Calculated properties

With GGA-PBEsol, we obtain for a (001) film of TiSi2 (about 11 Å thick, with Hf for the outermost Ti) an electronic DOS in a window of about ±0.2 eV centered on the Fermi energy of 0.461 states/eV per atom.
Calculations on the (11$\bar{2}$0) surface plane of trigonal TiHfSi$_2$C$_4$ (P3m1, #156) (8.1 Å film) with MACE-MPA-0+D3(BJ) (machine-learned potential) yield a specific surface energy of 1.64 J m-2.
Calculations on the (010) surface plane of orthorhombic W$_3$Nb$_2$ (Fmmm, #69) (4.5 Å film) with GGA-PBE yield an average nearest-neighbor distance of 2.653 Å, a vertical distance between the film's topmost and bottommost nuclei of 2.318 Å and a minimum interatomic distance of 2.554 Å.
With GGA-PBEsol, we obtain for the (10-10) surface of Hf2ZrC3 (P-3m1) (5.7 Å film) an electronic DOS in a window of about ±0.2 eV centered on the Fermi energy of 0.667 states/eV per atom.
Calculations on rhombohedral Al$_5$PAs$_3$Sb (R3m, #160) with GGA-PBE yield a volume of 24.2 Å³/atom.
Calculations on the (010) surface plane of monoclinic dicopper tin trisulfide (5.8 Å film) with r²SCAN (remark: doubtful: it includes the strain energy of another functional's geometry) yield a specific surface energy of 0.50 J m-2.
Calculations on a sheet of SnGeS2Se2 (Cm) (2 layers) with revPBE+D3(BJ) yield an electron effective mass m* of 0.34 m₀.
With GGA-PBEsol, we obtain for lithium replacing cadmium in tetragonal Al$_5$Cd$_2$ (I4/mmm, #139) (1 in 10) an electronic DOS in a window of about ±0.4 eV centered on the Fermi energy of 0.372 states/eV per atom.
Calculations on the (110) surface plane of monoclinic MnTi$_2$Ca$_2$O$_8$ (C2/m, #12) (10.4 Å film) with optB88-vdW yield an EA of 3.69 eV.
Calculations on rhombohedral F2LuSe2Y (#166) with PET-MAD-S 1.6 (machine-learned potential) yield a C44 of 20.29 GPa, a Poisson's ratio (Hill) of 0.295, a longitudinal sound speed in the polycrystalline material of 4.388 km s⁻¹, an aggregate shear-wave velocity V$_S$ of 2.366 km s⁻¹ and an elastic Debye temperature θ$_D$ of 287.4 K.
With PBE+D3(BJ), we obtain for the (110) surface plane of indium phosphide (6.2 Å film) an ionization energy of 5.02 eV. In experiments on it, the ionisation energy is 5.69 eV ((110) face, photoelectric threshold).
With vdW-DF, we obtain for monoclinic Zn$_2$SrN$_2$ (P2/m, #10) an electronic DOS in a window of about ±0.2 eV centered on the Fermi energy of 0.188 states/eV per atom.